Crystal	Space group	System	experiment	Functional	Remark	Result
CaAuAs	P-6m2	-	-	GW (G₀W₀@PBE)	-	calculated bandgap 0.00 eV
Y2B2O4SeS	Cm	-	-	hybrid DFT (HSE06)	-	volume 19.0 A^3/atom
orthorhombic FeSeS	Pmn2₁	+2.25% [010]/[001] shear strain	-	PET-OMat-S (machine-learned potential)	-	energy difference ΔE with respect to the unstrained lattice 2.906 meV atom⁻¹; shear stress 2.716 GPa
cubic AlRu₂Si	Fm-3m	-	-	DFT (r2SCAN)	without LO-TO splitting	top zone-centre optical mode 355 cm⁻¹
rhombohedral FeLa₂MgS₆	R-3	-	-	DFT-PBEsol	-	incompressibility 75 GPa
rhombohedral CuCdMg₂S₄	R3m	-	-	PET-MAD-S 1.6 (machine-learned potential)	-	lowest zone-centre optic mode frequency (negative when imaginary) -59.25 cm⁻¹
trigonal Pt₃S₂Se₄	P-3m1	-	-	HSE06+D3(BJ)	doubtful: it relaxed to a cell whose proportions differ from the given one's by over 8%	lowest zone-centre optic mode frequency (negative when imaginary) 40.92 cm⁻¹
trigonal Ru₂SrO₆	P-31m	(10-10)-plane biaxial strain: -1.6%	unstrained Ru2SrO6 (P-31m): band gap = 0.4 eV (single crystal, 10 K, Ru L3 RIXS)	r2SCAN+rVV10	-	calculated bandgap 0.00 eV
rhombohedral CrRbTe₂	R3m	-	-	DFT (r2SCAN)	-	magnetic moment 0.75 μ_B/atom
trigonal Ni₂HfLaGe₂	P-3m1	in the unit cell of LaTiNi₂Ge₂	-	DFT-PBEsol	-	electron-phonon resistivity at 300 K 42.2 μΩ·cm
tetragonal ordered Sn₀.₈Ge₀.₂Se	I4	-	-	SevenNet-l3i5 (machine-learned potential)	-	ΔEf -0.39 eV/atom
ScInAl2N4	I-4	-	-	DFT (LDA)	doubtful	hole conductivity effective mass (directional harmonic mean) 1.544 m_0
orthorhombic In₂AlCo₄Ge	Pmmm	-	-	rVV10	-	magnetic moment 0.24 μ_B/atom
orthorhombic K₂CsBr₃	Immm	-	-	hybrid DFT (HSE06)	-	calculated bandgap 5.51 eV
LaYCo	Immm	at 2 GPa	-	DFT (r2SCAN)	-	unit cell dimension a 3.578 angstrom; cell length b 7.075 angstrom; c lattice constant 11.81 angstrom; calculated density 6.370 g/cc; mean nearest-neighbor separation 2.651 angstrom; minimum first-shell coordination distance d_min of Co 2.571 angstrom
Sc2In2S	R-3m	-1.5% uniaxial strain along [11-20], other dimensions held	-	PET-MAD-S 1.6 (machine-learned potential)	without LO-TO splitting	top zone-centre optical mode 361 cm⁻¹